tetragonal Ac4Al3CrO12 (space group P4/mmm, #123) by r2SCAN → volume per atom 12 Å³/atom
trigonal Bi2CaO6 (space group P-31m, #162), start: r²SCAN by GW (G₀W₀@r2SCAN) → calculated band gap 2.9 eV
Cu2NiTcO4 (space group P-1) by r2SCAN+U → ρ_calc 6.39 g/cm³, energy above the convex hull of competing phases 6 meV atom⁻¹
Co2O3 (space group I-4m2) by r2SCAN+U+rVV10 → volume per atom 12 Å³/atom
Ac3AlTe6 (space group Cmc21) by r2SCAN → heat of formation -1.6 eV atom⁻¹
Pb15TiO17 (space group Pmm2) by r2SCAN+rVV10 → ρ_calc 9.25 g/cm³, energy above the convex hull of competing phases 5 meV atom⁻¹, cohesive energy 4.49 eV atom⁻¹
NaCl-type OSc by r2SCAN+rVV10 → magnetic moment 0.0 μB per atom
(21-30) trigonal SbTe3 surface (space group P-3m1, #164) by r2SCAN+rVV10 → WF 4.8 eV
monoclinic Bi3Zr (space group P21/m, #11) by r2SCAN+D4 → layer exfoliation energy 27.0 meV/Å^2, exfoliation energy without dispersion correction 13.7 meV/Å^2
monoclinic AgAlGe2S4 (space group P21/c, #14) by r2SCAN+rVV10 → modulus of elasticity in shear 19 GPa, E 50 GPa
monoclinic CrLa2O6 (space group C2/c, #15) by r2SCAN+U → calculated smallest direct gap 2.26 eV; vs measured: band gap 2.39 eV (powder, diffuse reflectance absorption edge)
Hf3TiPo2 (space group P4mm) by r2SCAN+D4 → volume per atom 26 Å³/atom
K3NbTeS3 (space group Pm) by r2SCAN+rVV10 → heat of formation -1.3 eV atom⁻¹
tetragonal Hg8Mg2S9Se (space group P-4, #81) by r2SCAN+rVV10 → magnetic moment 0.0 μB per atom
RhSiP (space group Pmn21) by r2SCAN → modulus of elasticity in shear 101 GPa, E 254 GPa
trigonal O7Ti6 (space group P3121, #152) by r2SCAN → ρ_calc 4.80 g/cm³, energy above the convex hull of competing phases 37 meV atom⁻¹, cohesive energy 6.60 eV atom⁻¹, electronic DOS g(EF) 0.24 per eV per atom